DFT results

## Ga6AlN2As5 in Cm, monoclinic, -2.4% uniaxial strain parallel to [010]
HSE06 results
longest Ga bond length in the first coordination shell: 2.442 angstrom
average transverse strain: 0.588 %

## K2ZrF6 in P-62m, hexagonal
r²SCAN results
softest optical mode frequency at q = 0 (negative if unstable): 87.87 cm-1

## KLaTi2O6 in Amm2
TPSS results
conduction-band effective mass: 0.63 m_0

## Cu4Hf2Te5S in Cm
r²SCAN results
conduction-band effective mass: 1.30 m_0

## Cd5Hg3S8 in P3m1, +0.8% biaxial strain in the (11-20) plane
r²SCAN results
conduction-band effective mass: 0.09 m_0

## Sr8Ir4CoPd3 in R3m, rhombohedral
HSE06 results
magnetic moment: 0.12 μB per atom

## β-TaNO in P21/c, at 20 GPa
r²SCAN results
cell volume per atom: 10.0 Å³ per atom
experimental value: TaNO (P21/c) at ambient pressure: volume 10.66 Å³/atom (diffraction)

## HgAlInS2Te2 in C2, monoclinic
PBEsol+D3(BJ) results
cell volume per atom: 27.3 Å³ per atom

## CrRh2Te4 in C2/m, -3% biaxial strain in the (100) plane, other dimensions held
PBEsol+DMFT results
maximum dynamically screened moment of a d shell in the paramagnetic state: 2.963 Bohr magnetons
largest equal-time local magnetic moment of any d shell: 3.279 Bohr magnetons

## FeTi2Si2 in P4/mbm, tetragonal
r²SCAN results
remark: doubtful
cell volume per atom: 14.0 Å³ per atom

## C6H2B2Cl2Se4 in P-1, triclinic, at p = 2 GPa
rVV10 results
conduction-band effective mass: 1.05 m_0

## NaSnF2Cl in P21/m, monoclinic
LDA results
conduction-band effective mass: 0.78 m_0

## InGaS3 in P61, hexagonal, under biaxial strain of +1% in the (0001) plane
PBEsol results
theoretical energy gap: 2.04 eV
experimental value: unstrained InGaS3 (P61): band gap 2.73 eV (imaging spectroscopic ellipsometry)

## MnBSi in P21/m, monoclinic
r2SCAN+rVV10 results
remark: doubtful: it includes the strain energy of another functional's geometry
heat of formation: -0.27 eV atom⁻¹

## Ba4Hf3Se10 in I4/mmm, tetragonal
r²SCAN results
hole conductivity effective mass (directional harmonic mean): 0.671 m_0

## Ta2MoAs6 in C222, orthorhombic
PBEsol results
average DOS within approximately ±0.2 eV of the Fermi level: 0.449 states/eV per atom

## Pd2NiSi2 in P3m1, trigonal
PBEsol+DMFT results
maximum dynamically screened moment of a d shell in the paramagnetic state: 0.464 Bohr magnetons
largest equal-time local magnetic moment of any d shell: 1.026 Bohr magnetons
quasiparticle mass enhancement: 1.551

## Mg3ZnSeTe3 in P3m1, trigonal
PET-OMat-S (machine-learned potential) results
arithmetic mean of the Voigt and Reuss shear moduli: 14.28 GPa
Young's modulus (Voigt–Reuss–Hill average): 38.09 GPa
single-crystal elastic constant C11: 59.26 GPa
single-crystal elastic constant C12: 30.95 GPa
single-crystal elastic constant C13: 23.74 GPa
single-crystal elastic constant C33: 67.68 GPa

## TaV5Rh2 in P-4m2, -1% biaxial strain in the (001) plane
PBEsol results
remark: doubtful: the average over energy may be far from the value at the Fermi level itself, and can even change the other way
average DOS within approximately ±0.2 eV of the Fermi level: 0.816 states/eV per atom

## RuIr8 in I4/mmm, tetragonal
r²SCAN results
lattice constant a: 8.156 angstrom
c: 3.844 angstrom
volumetric mass density: 21.28 g/cc
nearest-neighbor distance averaged over all atoms: 2.698 angstrom

## HfMoZr4N6 in Pm, monoclinic, +1.2% uniaxial strain parallel to [001]
PBEsol results
cell volume per atom: 11.4 Å³ per atom

## CoPdAu2Sn4 in C2/m, monoclinic, under biaxial strain of -1.6% in the (100) plane
r²SCAN results
cell volume per atom: 20.0 Å³ per atom

## V3PbC in Cmcm, orthorhombic, at p = 8 GPa
OFR2 results
cell volume per atom: 13.4 Å³ per atom

## Ca3Mg6Sb2NAs3 in P31m
PET-MAD-S 1.6 (machine-learned potential) results
B0: 43 GPa

## Fe3B2 in P4/mbm, tetragonal, at p = 6 GPa
PBEsol+SOC results
magnetic moment: 0.97 μB per atom

## Hf2TaC2N in Imm2
PET-MAD-S 1.6 (machine-learned potential) results
remark: without LO-TO splitting
highest-frequency Γ mode without LO–TO splitting: 616 cm-1

## hexagonal Ni3N
HSE06 results
theoretical energy gap: 0.00 eV

## ordered Mg0.5Hg0.5Se in I-42d, tetragonal
HSE06 results
cell volume per atom: 27.8 Å³ per atom

## AlGa3AsSb3 in P3m1, -1% biaxial strain in the (0001) plane
r²SCAN results
strain component in the direction normal to (0001): 0.385 %

## C3H6N8O6 in P-1, triclinic
r2SCAN+D3(BJ) results
theoretical minimum direct energy gap: 2.185 eV

## Mn3Fe9NiPt2 in Cm, monoclinic
PBEsol+DMFT results
maximum dynamically screened moment of a d shell in the paramagnetic state: 1.692 Bohr magnetons
largest equal-time local magnetic moment of any d shell: 2.526 Bohr magnetons
quasiparticle mass enhancement: 3.037

## RuNi2Ga in P4/mmm, tetragonal
r²SCAN results
remark: doubtful
softest optical mode frequency at q = 0 (negative if unstable): 117.0 cm-1